Compound & Symmetry & Functional & Remark & Result & lab value \\
\hline
rutile NiF2 & P42/mnm & DFT-PBEsol & - & Ni spin moment 1.57 μB & ordered moment = 2 μB (tetragonal, for Ni, 23 K) \\
Ni3P & I-4 & OFR2 & - & Ni spin moment 0.00 μB & - \\
trigonal barium nickel tantalum oxide (Ba$_3$NiTa$_2$O$_9$) & P$\bar{3}$m1 & PBE0 & - & Ni spin moment 1.75 μB & - \\
Heusler Ni2TiGa & Fm-3m & LAK & - & Ni spin moment 0.53 μB; Ti spin moment 0.04 μB & - \\
infinite-layer NiLaO$_2$ & - & DFT-PBE & - & Ni spin moment 0.68 μB & - \\
orthorhombic lanthanum nickel boride (LaNi$_{12}$B$_6$) & Cmc2$_1$ & BEEF-vdW & - & Ni spin moment 0.00 μB & - \\
dwornikite (NiSO$_4$·H$_2$O) & - & AM05 & - & Ni spin moment 1.56 μB & - \\
cubic Ni-Ti-In compound Ni$_2$TiIn & Fm$\bar{3}$m & DFT-HSE06 & - & Ni spin moment 0.18 μB; Ti spin moment 0.29 μB & - \\
hexagonal neodymium nickel boride (Nd$_3$Ni$_{13}$B$_2$) & P6/mmm & DFT-r2SCAN & 4f moments left out & Ni spin moment 0.49 μB & - \\
CdI2-type NiTe$_2$ & - & AM05 & - & Ni spin moment 0.00 μB & - \\
Ni2VGa & Fm-3m & r2SCAN+rVV10 & - & Ni spin moment 0.00 μB; V spin moment 0.00 μB & - \\
Ni3(BO3)2 & Pnnm & r2SCAN+rVV10 & - & Ni spin moment 1.66 μB & - \\
NiWO4 & P2/c & r2SCAN+D4 & - & Ni spin moment 1.63 μB & ordered moment = 2.25 μB (for Ni, by neutron diffraction, on a single crystal) \\
double perovskite WNiBa$_2$O$_6$ & - & revPBE & - & Ni spin moment 1.58 μB & ordered moment = 2.3 μB (perovskite, for Ni, neutron diffraction) \\
Ni2MnIn & Fm-3m & rev-vdW-DF2 & - & Ni spin moment 0.33 μB; Mn spin moment 3.47 μB & ordered moment = 0.2 μB (for Ni, 50 K, neutron powder diffraction), ordered moment = 3.7 μB (for Mn, 15 K, XMCD) \\
tetragonal nickel tantalum oxide (NiTa$_2$O$_6$) & P4$_2$/mnm & r2SCANh & - & Ni spin moment 1.71 μB & ordered moment = 1.6 μB (for Ni, 1.5 K, neutron powder diffraction) \\
hexagonal Pr-Ni compound PrNi$_5$ & P6/mmm & BEEF-vdW & 4f moments left out & Ni spin moment 0.41 μB & - \\
pyrite-type NiS$_2$ & - & HSE06+D3 & D3 may have made this false & Ni spin moment 1.49 μB & ordered moment = 1.2 μB (pyrite, for Ni, antiferromagnetic moment) \\
L12 AlNi$_3$ & - & rev-vdW-DF2 & - & Ni spin moment 0.26 μB & ordered moment = 0.075 μB (cubic Cu3Au type (L1_2), for Ni, magnetisation) \\
CdCl2-type NiCl2 & R-3m & BLYP & it relaxed far from the starting structure & Ni spin moment 1.49 μB & ordered moment = 2.11 μB (for Ni) \\
orthorhombic Ruddlesden–Popper Ni$_3$La$_4$O$_{10}$ & Cmce & DFT-HSE06 & - & Ni spin moment 1.47 μB & - \\
cubic Heusler GaMnNi$_2$ & - & MS2 & - & Ni spin moment 0.73 μB; Mn spin moment 3.57 μB & ordered moment = 0.24 μB (L2_1, for Ni, extrapolated to 0 K, polarised neutron scattering), ordered moment = 2.74 μB (L2_1, for Mn, extrapolated to 0 K, polarised neutron scattering) \\
NiAs-type NiS & - & PBE0 & - & Ni spin moment 1.48 μB & ordered moment = 1.7 μB (NiAs type, for Ni, low-temperature phase, approximate) \\
monoclinic NiPS$_3$ & C2/m & r2SCAN+D3 & - & Ni spin moment 1.38 μB & ordered moment = 1.05 μB (monoclinic layered honeycomb, for Ni, quoted from earlier experiment) \\
gamma-Ni$_{31}$Si$_{12}$ & - & PBE+D3 & - & Ni spin moment 0.00 μB & - \\
rhombohedral Ni$_3$TeO$_6$ & R3 & PBE0 & - & Ni spin moment 1.72 μB & ordered moment = 1.93 μB (for Ni, taken as equal on the three Ni sites, at 1.5 K, by neutron diffraction, on a powder) \\
Ni2Mo3O8 & P63mc & DFT-PBE & - & Ni spin moment 1.48 μB & ordered moment = 1.47 μB (hexagonal, polar honeycomb M2Mo3O8 type, single crystal, for Ni, 2 K, single-crystal neutron diffraction) \\
O'3-NaNiO2 & C2/m & r2SCAN+D4 & - & Ni spin moment 0.83 μB & ordered moment = 1 μB (monoclinic Jahn-Teller distorted layered structure, powder, for Ni, neutron diffraction) \\
cubic Ni & Fm$\bar{3}$m & r2SCAN+D3 & - & Ni spin moment 0.80 μB & ordered moment = 0.6 μB (fcc, for Ni, 0 K, neutron diffraction) \\
NiO & Fm-3m & DFT-r2SCAN & - & Ni spin moment 1.58 μB & ordered moment = 1.8 μB (for Ni, antiferromagnetic) \\